Computed values

| Crystal | Space group | Case | Theory | Remark | Result | measured |
|---|---|---|---|---|---|---|
| Zn-Hf co-doped wurtzite AlN with 16.7% Zn and 16.7% Hf on the cation sites | - | (0001) film, biaxial strain ε = +2%, one quasi-random cation arrangement in an Al32Zn8Hf8N48 cell | LDA | not checked against measurements | a-axis lattice parameter 3.256 Å; c lattice parameter 4.898 Å | - |
| Ruddlesden-Popper form of Ca3Hf2O7 | - | orthorhombic Cmc2_1, stress-free, axes of the undistorted Ruddlesden-Popper cell, a ≤ b | r²SCAN+rVV10 | - | cell length a 4.003 Å; lattice constant b 4.003 Å; unit cell parameter c 19.729 Å; volume per formula unit 158.04 Å3 | - |
| zinc blende AlN with Mg on 12.5% of the cation sites and Sn on 12.5% of the cation sites | - | stress-free, one quasi-random Al36Mg6Sn6N48 cell | r²SCAN+rVV10 | not checked against measurements | a-axis lattice parameter 4.472 Å | - |
| polar orthorhombic (Pca21) Hf0.5Zr0.5O2 with Ga on 6.25% of the cation sites and compensating vacancies on 1.56% of the O sites | - | (111) film at -1% biaxial strain, one quasi-random Hf15Zr15Ga2O63 cell | PBEsol | not checked against measurements | a-axis lattice parameter 5.212 Å; b 5.012 Å; c lattice parameter 5.034 Å | - |
| wurtzite AlN containing 33.3 at.% lanthanum relative to total cations | - | (0001) film, biaxial strain ε = +2%, one quasi-random cation arrangement in an Al32La16N48 cell | PBEsol | not checked against measurements | a-axis lattice parameter 3.444 Å; c lattice parameter 5.292 Å | - |
| sphalerite-type GaN with Mg and Nb occupying 33.3% and 16.7% of the cation sublattice, respectively | - | fully relaxed, single Ga24Mg16Nb8N48 SQS | r²SCAN+rVV10 | not checked against measurements | a-axis lattice parameter 4.618 Å | - |
| intermetallic Sc2RuIn | P4/mmm, #123 | - | PBEsol | - | a-axis length 3.259 Å; unit-cell parameter c 7.087 Å | a = 3.303, c = 7.052 Å (293 K, diffraction) |
| layered hexagonal GaN doped with 8.33 cat% Nd, held flat | - | fully relaxed, single Ga44Nd4N48 SQS | LDA | not checked against measurements | a-axis lattice parameter 3.353 Å; c lattice parameter 4.712 Å | - |
| cubic (zinc blende) Al0.83Sc0.17N with compensating V_cation and V_N at 4.17% and 4.17% of their respective sublattices | - | fully relaxed, single Al38Sc8N46 SQS | LDA | - | a-axis lattice parameter 4.428 Å | - |
| layered hexagonal (held flat) AlN with La on 8.33% of the cation sites | - | clamped to the wurtzite phase's (0001) plane at +1% biaxial strain, one quasi-random Al44La4N48 cell | PBEsol | not checked against measurements | a-axis lattice parameter 3.218 Å; c lattice parameter 4.597 Å | - |
| MgAg2In | Fm-3m | - | PBEsol | the lattice has imaginary phonons at 295 K in one or more functionals | a-axis length 6.6411 Å | - |
| Hf0.5Zr0.5O2:Lu (Pca2₁, 6.25% cation-site substitution, 1.56% of O sites vacant for charge balance) | - | (001) film, biaxial strain ε = +2%, one quasi-random cation arrangement in a Hf15Zr15Lu2O63 cell | r2SCAN | not checked against measurements | a-axis lattice parameter 5.377 Å; b 5.163 Å; c lattice parameter 5.044 Å | - |